* In4P3As [Amm2]: DFT (r2SCAN) (remark: doubtful: it includes the strain energy of another functional's geometry) enthalpy of formation -0.4 eV/atom
* CoFe₆Pt [P4/mmm], +3% biaxial strain in (001), no Poisson relaxation: DFT (PBEsol) average nearest-neighbour interatomic distance 2.512 Å, distance from iron to the closest atom in its first coordination shell 2.492 Å, longest Fe–neighbour distance in the first coordination sphere 3.023 Å
* ZnCl2, sheet, -1% biaxial strain in its plane: revPBE+D3(BJ) ionisation energy 7.6 eV
* BCo₂ [I4/mcm], +3% biaxial strain in (001), no Poisson relaxation: DFT-LDA density of states within about 0.2 eV of the Fermi energy 1.249 states/eV per atom, spin polarization P close to the Fermi level -49.04 %, maximum atom-resolved spin moment 0.784 Bohr magnetons, elastic strain energy 33.02 meV atom⁻¹, ⟨σ∥⟩ (tension positive) 20.00 GPa; vs lab value: unstrained BCo2 (tetragonal CuAl2-type, I4/mcm): ordered moment 0.8 μB (for Co)
* C₂N₃Ti₅ [I4/mmm]: DFT-LDA density of states within about 0.2 eV of the Fermi energy 0.348 states/eV per atom
* α-Ta2C [P-3m1]: DFT (PBEsol) density of states within about 0.2 eV of the Fermi energy 0.236 states/eV per atom, avg. Fermi velocity vF 4.384 10⁵ m/s
* NSSn₂ [P4/mmm]: PET-MAD-S 1.6 (machine-learned potential) enthalpy of formation 0.4 eV/atom
* Ag₁₀CoO₁₂Pb₃ [C2]: PBE+U mean atomic volume 15 Å^3/atom
* rutile (O₂Ti), uniaxial strain ε = +1.5% along [001]: hybrid DFT (HSE06) calculated minimum vertical band gap 3.380 eV; vs lab value: unstrained O2Ti (rutile, P42/mnm): smallest direct gap 3.2 eV
* Li8HfO6 [R-3], +2% biaxial strain in the (0001) plane: DFT (PBE) mean atomic volume 9 Å^3/atom
* AgCr₂CuO₄ [C2/m]: DFT (r2SCAN) (remark: doubtful) calculated VBM–CBM gap 1.5 eV
* C₃GeSi₄ [P6₃mc], uniaxial strain ε = -1.5% along [0001]: PW91 calculated VBM–CBM gap 0.0 eV
* HLiO [R3m], uniaxial strain ε = -1.5% along [0001]: SevenNet-l3i5 (machine-learned potential) mean atomic volume 8 Å^3/atom; vs lab value: unstrained HLiO (P4/nmm): volume 9.08 Å³/atom (diffraction)
* MoS₃SeW [P3m1]: DFT-LDA average electron effective mass 0.51 m_e
* AlIn₅P₆ [Cm]: SevenNet-l3i5 (machine-learned potential) mean atomic volume 26 Å^3/atom
* ZB InP, +1% biaxial strain parallel to (001): GFN1-xTB (tight binding) mean atomic volume 27 Å^3/atom; vs lab value: unstrained InP (F-43m): volume 25.27 Å³/atom (diffraction)